compound; symmetry; system; method; remark; calculated Eg [eV]; experiment
CdV2Te4; C2/m; cell parameters taken from MgV2Te4; HSE12; -; 0.00; -
GeSiC; P3m1; under an applied pressure of 12 GPa; DFT-PBEsol; -; 0.00; -
ZnTeO4; P2/c; +3.6% (010) biaxial strain; DD-PBE0+SOC; -; 3.15; -
zinc-blende BAs; -; -; WC; -; 1.10; band gap 1.82 eV (zincblende)
ordered In0.4Ga0.2Al0.4As; I-4m2; cell parameters taken from In2GaAl2P5; GW (G₀W₀@HSE06); -; 1.79; -
ordered ZnS0.75Te0.25; Pmm2; -; RS-DDH; -; 2.57; -
CsIrSe2; P-3m1; on the lattice of CsIrS2; RS-DDH; -; 1.69; -
AlAsS4; I-4; -; optB88-vdW; -; 1.65; -
Pb3Cd2SeTe4; R-3m; -; DFT-HSE06; -; 0.55; -
hexagonal ZnTe; P6_3mc; -; GW (G₀W₀@r2SCAN); -; 2.53; ZnTe (P63mc): band gap 2.3 eV (nanostructure, micro-photoluminescence of single nanowires at room temperature)
Al5N2P3; R3m; -0.8% strain applied along the [11-20] axis; DFT-PBEsol; -; 0.00; -
Bi2WO6; Aea2; -0.75% strain applied along the [010] axis; CAM-B3LYP; -; 6.24; -
Ta2Co3Ru3; Fmmm; -; DFT (LDA); -; 0.00; -
YTeBr; P4/nmm; -; HSEsol; -; 1.31; -
ordered ScSi0.5Ge0.5S3; R3; -; HSE06+D3(BJ); -; 1.99; -
AuBiOSe; Cmme; cell parameters taken from AuBiOS; DFT-HSE06; doubtful; 0.21; -